First-principles data

[PBEsol] InAlO3 (R32), +1.6% biaxial strain in the (11-20) plane: computed energy gap = 2.3 eV
[non-SCC DFTB (tight binding)] 6H-SiC (P63mc), started as P63mc (form 1): atomic volume = 11 Å³/atom; vs experimental value: volume = 10.36 Å³/atom (6-layer polytype, diffraction)
[r2SCAN] magnesium titanium trioxide (MgTiO3) (P4mm): atomic volume = 12 Å³/atom; vs experimental value: MgTiO3 (R-3): volume = 10.25 Å³/atom (diffraction)
[HSE06] BeCd2SeTe2 (P3m1): computed energy gap = 1.4 eV
[GFN1-xTB (tight binding)] Mo4SSe7 (Cm), +1.6% uniaxial strain along [010], other dimensions held (remark: doubtful: it relaxed to a cell whose proportions differ from the given one's by over 8%): hole eff. mass (directional harmonic avg.) = 1.248 m₀, elastic strain energy = 1.980 meV/atom, σ (uniaxial, tension positive) = 1.940 GPa
[PBEsol] O3-type VNaS2, using the NaCrS2 cell parameters: wavenumber of the lowest-lying optical phonon at the Brillouin zone centre (negative if imaginary) = 153.3 1/cm
[PBE] SnGaAg2 (P-6m2): average DOS within approximately ±0.2 eV of the Fermi level = 0.380 states/eV per atom
[SevenNet-l3i5 (machine-learned potential)] Cd2MgSe3 (P3m1), P3m1 atomic arrangement with 33% mixed pairs: formation energy per atom = -0.8 eV/atom